Computed values

compound	symmetry	system	functional	remark	result	measured
HfPtSi2	Pmma	-	rSCAN	doubtful: it includes the strain energy of another functional's geometry	formation energy -0.61 eV per atom	-
Sn2CGe	R3m	-1% uniaxial strain along [1-100]	r²SCAN	-	density of states within about 0.2 eV of the Fermi level 0.166 states/eV per atom; mean Fermi velocity 4.486 10⁵ m/s	-
wurtzite cadmium monosulfide	-	-	GW (G0W0@LDA)	-	computed smallest direct gap 1.987 eV	band gap 2.42 eV
monoclinic In2GeSiO7	Cm	-0.75% uniaxial strain along [100]	PBEsol	-	computed smallest direct gap 2.509 eV	-